Simulation summary

PET-OMat-S+D3(BJ) (machine-learned potential) run on MgZn5O6 in P3m1 finished: atomic volume = 12.1 Å3/atom
DFT-PBEsol run on ordered Sn₀.₂₅Si₀.₂₅Ge₀.₅ in No. 156 finished: atomic volume = 25.8 Å3/atom
DFT-PBE run on rhombohedral barium titanate (remark: doubtful) finished: hole eff. mass (directional harmonic avg.) = 1.239 m0
DFT-PBEsol run on MnP-type nickel monosilicide in No. 62 finished: a = 5.119 Å, lattice constant b = 3.350 Å, unit-cell parameter c = 5.508 Å, volumetric mass density = 6.102 g/cc, mean nearest-neighbour (NN) spacing = 2.265 Å, shortest Ni–neighbor distance in the first coordination shell = 2.265 Å; vs experiment: a = 5.175, b = 3.332, c = 5.609 Å (diffraction, on the paper's own axes), density 5.86 g/cm³ (B31 (MnP type))
PET-OMAD-S+D3(BJ) (machine-learned potential) run on ordered Mg₀.₂₅Cd₀.₂₅Zn₀.₅Se in No. 6 finished: formation energy = -0.69 eV atom⁻¹
HSE06@PBE run on AlGaB4N6 in Pm finished: calculated VBM–CBM gap = 4.21 eV
PBE+D3(BJ) run on SiPBr in Ima2, +3% uniaxial strain along [001], other dimensions held finished: E_strained − E_unstrained = 1.312 meV atom⁻¹, axial stress under uniaxial loading (tensile positive) = 0.552 GPa
DFT (LDA) run on InGaSb2 in P3m1 finished: formation energy = -0.09 eV atom⁻¹
DFT-PBEsol run on potassium silver gallium hydride (K₂AgGaH₆) in No. 225, under an applied pressure of 3 GPa finished: atomic volume = 11.0 Å3/atom
rev-vdW-DF2 run on orthorhombic tin selenide in No. 62, uniaxial strain ∥ [010]: +0.75% finished: atomic volume = 27.4 Å3/atom; vs experiment: unstrained SnSe (Fm-3m): volume 27.27 Å³/atom (diffraction)
hybrid DFT (HSE06) run on ordered Hf₀.₂₅Zr₀.₂₅Ti₀.₅O₂ in No. 89 finished: calculated minimum direct energy gap = 4.673 eV
DFT-PBEsol run on HgO₃Si in No. 12, under an applied pressure of 4 GPa finished: calculated VBM–CBM gap = 0.45 eV
DFT-PBE run on gallium aluminum antimonide (Ga₂AlSb₃) in No. 44, under an applied pressure of 1.5 GPa finished: longest Ga–X distance (X = first-shell neighbor) = 2.666 Å, ΔV/V = -2.940 %
SevenNet-l3i5 (machine-learned potential) run on Ba2ZrPbO6 in P4/mmm finished: atomic volume = 15.9 Å3/atom
DFT-PBE run on barium silver selenide (BaAg₂Se₂) in No. 139, +2% equibiaxial strain in (001) finished: E_strained − E_unstrained = 4.429 meV atom⁻¹, mean in-plane stress σ_∥ (positive = tensile) = 1.440 GPa
DFT-PBE run on ordered Ge₂.₅Si₀.₅N₄ in No. 6, uniaxial strain ∥ [010]: +2.25% (remark: doubtful) finished: E_strained − E_unstrained = 6.837 meV atom⁻¹
PET-OMAD-S (machine-learned potential) run on Ge₃HfN₈SiSn in No. 6 finished: atomic volume = 13.3 Å3/atom
DFT-PBE run on ordered Sc₀.₇₅Al₀.₂₅N in No. 123 (remark: without LO-TO splitting) finished: highest-frequency Γ mode without LO–TO splitting = 733 cm^-1
PBE+U run on EuCoC4 in Pbam finished: maximum spin magnetic moment on a single atom = 6.820 μB
SevenNet-0 (machine-learned potential) run on copper aluminum oxide (CuAlO₂) in No. 156 finished: Hill shear modulus = 24.95 GPa, isotropic Young's modulus in the Voigt–Reuss–Hill (VRH) scheme = 69.93 GPa, C11 = 185.1 GPa, C12 = 107.7 GPa, C13 = 86.84 GPa, C33 = 145.8 GPa
GFN1-xTB (tight binding) run on ordered TiS₁.₅Se₀.₅ in No. 156 (remark: doubtful: it relaxed to a cell whose proportions differ from the given one's by over 8%) finished: lowest ω_opt(Γ) (< 0 if imaginary) = -31.85 cm^-1
DFT (LDA) run on Ni-Mn compound NiMn in No. 166 (remark: doubtful) finished: mean density of states in a window of roughly ±0.2 eV centred on E_F = 1.646 states/eV per atom, average electron speed at the Fermi level = 2.829 10⁵ m/s
HSE06@PBE run on K4CdP2 in R-3m finished: calculated VBM–CBM gap = 1.65 eV
PET-OMat-S (machine-learned potential) run on ordered Hg₀.₅Cd₀.₅S₀.₅Te₀.₅ in No. 160 finished: Hill shear modulus = 9.38 GPa, isotropic Young's modulus in the Voigt–Reuss–Hill (VRH) scheme = 25.98 GPa, C11 = 56.82 GPa, C12 = 27.73 GPa, C13 = 25.52 GPa, C33 = 69.75 GPa
DFT (r2SCAN) run on ordered BaHf₀.₇₅Zr₀.₂₅S₃ in No. 2, uniaxial strain ∥ [001]: -1% finished: E_strained − E_unstrained = 0.967 meV atom⁻¹, axial stress under uniaxial loading (tensile positive) = -1.216 GPa
BLYP run on Hf4S7Se in R3m finished: m_e* = 0.35 m0
DFT (r2SCAN) run on ordered Sn₀.₅Ge₀.₅ in No. 25, uniaxial strain ∥ [010]: -2% (remark: doubtful) finished: mean density of states in a window of roughly ±0.2 eV centred on E_F = 0.064 states/eV per atom
revPBE run on RuFeCTe in Pmn21 finished: magnetization M = 0.00 μB per atom
DFT (r2SCAN) run on gold indium cobalt selenide (AuInCo₄Se₈) in No. 216 finished: calculated VBM–CBM gap = 0.32 eV
LDA+U run on NaCrO2 in C2/m finished: maximum spin magnetic moment on a single atom = 2.878 μB
r2SCAN+D3(BJ) run on Mo4SSeTe6 in Pm, +1% uniaxial strain along [010] finished: calculated VBM–CBM gap = 0.40 eV
DFT-PBEsol run on RhCu3 in Cmmm, +0.75% biaxial strain in the (001) plane finished: mean density of states in a window of roughly ±0.2 eV centred on E_F = 0.726 states/eV per atom, average electron speed at the Fermi level = 3.868 10⁵ m/s, E_strained − E_unstrained = 0.980 meV atom⁻¹, mean in-plane stress σ_∥ (positive = tensile) = 2.077 GPa